Simulation summary

In the lab, TlI (Pm-3m) shows a volume of 36.99 Å³/atom (diffraction). rev-vdW-DF2 gives cubic TlI (Fm-3m, cubic) a volume of 42.7 Å³ per atom. GFN1-xTB (tight binding) predicts that trigonal NbWSe4 (P-3m1, trigonal) has a volume of 18.3 Å³ per atom. Measurements on Sb (P63/mmc) find a volume of 25.11 Å³/atom (diffraction). PET-OMat-S (machine-learned potential) gives hexagonal Sb (P63/mmc, hexagonal) a volume of 30.6 Å³ per atom. PET-OMAD-S (machine-learned potential) gives triclinic TiSi2GeO8 (P-1, triclinic) (external pressure of 4 GPa) a volume of 8.7 Å³ per atom. As measured, NiGa (Pm-3m) has a volume of 12.02 Å³/atom (diffraction). rev-vdW-DF2 gives B2 NiGa (Pm-3m, cubic) a volume of 12.1 Å³ per atom. In the lab, unstrained AlN (P63mc) shows a volume of 10.43 Å³/atom (diffraction). revPBE+D3(BJ) gives wurtzite AlN (P63mc) (-0.75% biaxial strain in the (0001) plane) a volume of 10.2 Å³ per atom. When BeO (P42/mnm) is measured, the volume is 6.97 Å³/atom (diffraction). Tersoff (force field) gives tetragonal BeO (P42/mnm, tetragonal) a volume of 7.9 Å³ per atom. CHGNet 0.3.0 (machine-learned potential) gives rhombohedral Li4CoZnIn2 (R3m, rhombohedral) ((10-10) biaxial strain, ε = +1.6%) a volume of 15.9 Å³ per atom. SevenNet-l3i5 (machine-learned potential) gives tetragonal Ag3CuNi2Sn2 (P-4m2, tetragonal) (+0.8% strain applied along the [100] axis) a volume of 16.3 Å³ per atom. DFT-PBEsol predicts that cubic NiCdCuAl (F-43m, cubic) has a volume of 13.7 Å³ per atom. Experimentally, ZrGeO4 (I41/a) has a volume of 10.41 Å³/atom (diffraction). DFT-PBEsol predicts that tetragonal ZrGeO4 (I41/a, tetragonal) has a volume of 10.4 Å³ per atom. In the lab, PtSe2 (P-3m1) shows a volume of 20.18 Å³/atom (diffraction). PBE+D3(BJ) predicts that CdI2-type PtSe2 has a volume of 19.8 Å³ per atom. DFT (r2SCAN) predicts that tetragonal Ti2TaWRu4 (P4/mmm, tetragonal) has a volume of 14.9 Å³ per atom. DFT-PBEsol gives orthorhombic YSc4N5 (Immm, orthorhombic) ((001) biaxial strain, ε = -0.8%) a volume of 11.7 Å³ per atom. As measured, unstrained MoN (P63mc) has a volume of 10.01 Å³/atom (diffraction). DFT (LDA) gives NiAs-type MoN (P63/mmc) (-1.5% uniaxial strain along [0001]) a volume of 9.6 Å³ per atom. MACE-MPA-0 (machine-learned potential) predicts that rhombohedral ordered NiS0.5Se0.5 (R-3m, rhombohedral) has a volume of 14.3 Å³ per atom. In the lab, SiC (R3m) shows a volume of 10.36 Å³/atom (diffraction). DFT (r2SCAN) predicts that monoclinic SiC (Cm, monoclinic) has a volume of 10.8 Å³ per atom. In the lab, HfSiO4 (I41/amd) at ambient pressure shows a volume of 10.73 Å³/atom (diffraction). PET-MAD-S 1.6 (machine-learned potential) gives monoclinic HfSiO4 (C2, monoclinic) (external pressure of 4 GPa) a volume of 13.9 Å³ per atom. DFT-PBE predicts that cubic Cs2AuInBr6 (Fm-3m, cubic) (external pressure of 1 GPa) has a volume of 33.7 Å³ per atom. rVV10 predicts that trigonal Pb2Ga2Te5 (P-3m1, trigonal) has a volume of 31.5 Å³ per atom. PBE+D3(BJ) predicts that InCu3O2 (R-3m) has a volume of 15.9 Å³ per atom. DFT-PBEsol predicts that InGaAlP3 (P3m1) has a volume of 21.9 Å³ per atom. Experimentally, SrSnO3 (Pnma) has a volume of 13.07 Å³/atom (diffraction). MS2 gives cubic SrSnO3 (Pm-3m, cubic) a volume of 13.5 Å³ per atom. DFT-PBEsol gives rhombohedral Ti3Nb2CN4 (R3m, rhombohedral) (-2% strain applied along the [0001] axis) a volume of 9.8 Å³ per atom.